Simulation summary

At the DFT (r2SCAN) level, AlBNP (space group No. 156) (-2% isotropic strain within the (0001) plane) shows an effective mass of electrons of 0.41 m_0.
According to LAK, HfGeSi2O8 (space group No. 119) has a directionally averaged hole effective mass (harmonic mean) of 2.140 m_0.
According to MACE-MPA-0 (machine-learned potential), Mg3ZnSe4 (space group P4/mmm) has a G_VRH of 40.52 GPa, a Young's modulus E in the Hill approximation of 100.2 GPa, an elastic stiffness constant C11 of 121.2 GPa, an elastic stiffness constant C12 of 35.02 GPa, an elastic stiffness constant C13 of 36.83 GPa and an elastic stiffness constant C33 of 110.1 GPa.
According to DFT (LDA), ordered AlAs0.5Sb0.5 (space group No. 115) has an elastic stiffness constant C13 of 48.96 GPa, an elastic stiffness constant C33 of 96.70 GPa, an elastic stiffness constant C44 of 44.59 GPa, a Voigt-Reuss-Hill Poisson ratio ν_VRH of 0.272, an empirical Vickers hardness estimate of 5.278 GPa and a speed of sound (longitudinal, polycrystalline) of 5.206 km/s.
Experimentally, unstrained Zr0.5Ti0.5O2 (alloy, Pbcn) has a band gap of 3.65 eV (diffuse reflectance at room temperature). At the DFT-PBEsol level, ordered Zr0.5Ti0.5O2 (space group No. 13) (+2% (010) biaxial strain, out-of-plane dimension fixed) shows a calculated band-gap energy of 2.71 eV.
According to PBE+D3(BJ), PbSnSb2 (space group No. 160) has an enthalpy of formation of 0.18 eV per atom.
At the hybrid DFT (HSE06) level, a sheet of ZrS2 (-1.5% uniaxial strain along a shortest lattice vector) shows an ionization potential (IP) of 6.85 eV.
At the DFT (r2SCAN) level, HfZrN2O (space group No. 8) (+1.5% isotropic strain within the (010) plane) shows a mean atomic volume of 12.2 Å3/atom.
According to hybrid DFT (HSE06), GeAs2CSe5 (space group No. 156) (remark: doubtful: the step to a band edge, which was taken from another method's bands, may not hold here) has a calculated band-gap energy of 0.21 eV.
Measurements on GaAl3O6 (alloy, R-3c) find a band gap of 7.88 eV (film, XPS energy-loss onset). According to DFT-PBEsol, GaAl3O6 (space group R3) (+3% uniaxial strain along [0001]) has a calculated band-gap energy of 4.56 eV.
According to DFT-PBE, Pb5ZnS4Se2 (space group No. 12) has an average Zn-site bond length (6 nearest neighbors) of 2.920 angstrom.
According to DFT-PBE, KCuSeO6 (space group P312) (at 12 GPa) (remark: doubtful) has a directionally averaged hole effective mass (harmonic mean) of 3.297 m_0.
At the PET-OMAD-S (machine-learned potential) level, Cd3TeS2 (space group No. 36) (+2.4% uniaxial deformation along [100]) shows an elastic strain energy of 2.171 meV/atom and a uniaxial stress σ (positive in tension) of 1.044 GPa.
At the PBE+D3(BJ) level, PbZnSSe (space group No. 156) (-1.5% uniaxial deformation along [1-100]) (remark: doubtful: the gap is so narrow that the bands may be inverted) shows an effective mass of electrons of 0.11 m_0.
According to HSE06@PBE, SnGeSi2O8 (space group No. 44) has a calculated band-gap energy of 4.64 eV.
At the r2SCAN+rVV10 level, Hf2SnSe6 (space group No. 164) shows a calculated band-gap energy of 0.72 eV.
At the RPBE+D3 level, Ga3AlP3As (space group No. 38) (+2.4% uniaxial deformation along [100]) shows a calculated band-gap energy of 1.23 eV.
According to optB88-vdW, WTi3Te8 (space group No. 44) has a mean density of states in a window of roughly ±0.4 eV centred on E_F of 0.631 states/eV per atom.
At the DFT-PBEsol level, ordered Sc0.5In0.5N (space group No. 166) (+3.6% (0001) biaxial strain, out-of-plane dimension fixed) shows a calculated minimum direct energy gap of 1.839 eV.
According to GLLB-SC, Ca2PI (space group No. 166) (+2.4% strain along [11-20], no Poisson relaxation) (remark: doubtful) has an effective mass of electrons of 0.50 m_0.
At the DFT-PBE level, PbHfO2S (space group No. 123) (3 GPa) (remark: without LO-TO splitting) shows a maximum zone-center phonon frequency (no LO-TO splitting) of 482 cm⁻¹.
According to DFT-PBEsol, PbCdTe2 (space group R-3m) (+0.75% biaxial strain in the (0001) plane) has an a-axis length of 4.438 angstrom, a c-axis length of 21.30 angstrom, a ρ of 7.882 g cm⁻³, a mean nearest-neighbour (NN) spacing of 3.075 angstrom, a shortest Cd nearest-neighbour distance of 3.030 angstrom and a maximum first-shell bond length around cadmium of 3.030 angstrom.
According to DFT-PBEsol, As3Sb (space group No. 6) (-0.8% uniaxial deformation along [001]) has a mean atomic volume of 23.1 Å3/atom.
At the PET-OMat-S (machine-learned potential) level, SnPb6Ge7 (space group C2) shows a bulk modulus B_0 of 37 GPa.